Computed values

With r²SCAN+rVV10, we obtain for CuGdCaTe3 (space group No. 63) an electron DOS mass mde of 1.2 m₀, a conduction band effective density of states Nc at 300 K of 3.4e+19 cm^-3, a gap to the next-higher conduction band in the same spin channel of 0.41 eV, a hole effective mass of 0.64 m₀, a hole density-of-states effective mass of 0.79 m₀ and a VB effective density of states at 300 K of 1.8e+19 cm^-3.
With r²SCAN+rVV10, we obtain for RaLaCl4 (space group C2/c) a density of electronic states at εF of 0.057 per eV per atom.
With r²SCAN+U, we obtain for Ag2MgFeF7 (space group Imma) a G of 28.2 GPa, an E of 75.6 GPa, a Poisson's ratio of 0.34, a calculated density of 4.92 g/cc, a bulk modulus under hydrostatic loading of 78.1 GPa and a universal anisotropic index of 0.19.
With DFT-r2SCAN, we obtain for LaSc2MgCu4 (space group R-3m) an optical dielectric constant (real part, 633 nm) of -6.1 and an Im(ε) at 633 nm of 11.
Calculations on LiNbO3 (space group Amm2) with DFT-r2SCAN yield an average volume per atom of 12 Å³ per atom. Experiment gives LiNbO3 (R3c) a volume of 10.63 Å³/atom (293 K, diffraction).
Calculations on C20H34N6NiO4 (space group No. 2) with r²SCAN+rVV10 yield a band gap pressure coefficient of -140 meV/GPa, a theoretical volumetric deformation potential of the energy gap of 2.01 eV, a theoretical change in the smallest direct energy gap per unit volumetric strain of 1.94 eV and a bulk modulus under hydrostatic loading of 14.4 GPa.
Calculations on Ba3GeS5 (space group Pnma) with r²SCAN+rVV10 yield an electric field gradient Vzz at Ge of 1.34 ×10²¹ V/m², a (Vxx − Vyy)/Vzz at the Ge site of 0.84, a size of the Ge NMR quadrupolar coupling CQ of 6.34 MHz and a highest Ge NQR frequency of 0.993 MHz.
Calculations on NiNbP (space group No. 62) with DFT-r2SCAN yield a volume-normalized absorption cross section of a small nanosphere in water (400–700 nm) of 11 μm²/μm³ and a volume-normalized absorption cross section of a small nanosphere in water (700–1350 nm) of 5.0 μm²/μm³.
Calculations on NiK3Rb3Br8 (space group No. 166) with r²SCAN+U+rVV10 yield a Rb 4p electron count per atom (filled states) of 6.0, a rubidium 4p band centre (filled states only, valence band top at zero) of -9.13 eV, a K 3p electron count per atom (filled states) of 6.0, a potassium 3p band centre (filled states only, valence band top at zero) of -11.79 eV, a Ni 3d electron count per atom (filled states) of 8.3 and a nickel 3d band centre (filled states only, valence band top at zero) of -3.02 eV.
With r²SCAN+U, we obtain for UMnO4 (space group No. 65) an effective mass of electrons along the crystallographic c axis of 5.5 m₀, an electron effective mass along b of 10 m₀ and a me* along a of 37 m₀.
Calculations on AgCrSe2O6 (space group No. 33) with r²SCAN+U shifted to the HSE06 gap yield an absorption threshold for vertical transitions at α = 1 μm⁻¹ of 4.37 eV, a theoretical onset energy in excess of the band gap Eg of 0.50 eV, an absorption threshold for vertical transitions at α = 10 μm⁻¹ of 5.09 eV, an absorption coefficient at 589 nm from direct transitions of 0.00 per μm and a η_max of an ideal 0.5 μm thick solar cell (direct transitions only) of 0.0 %.
Calculations on Cd2SrCs2O4 (space group No. 12) with r²SCAN+SOC yield a magnitude of the valence-band spin splitting of 0.00 meV, a VB spin-splitting coefficient α of 0.00 eV Å, a magnitude of the conduction-band spin splitting of 0.00 meV and a conduction-band spin-splitting coefficient α of 0.00 eV Å.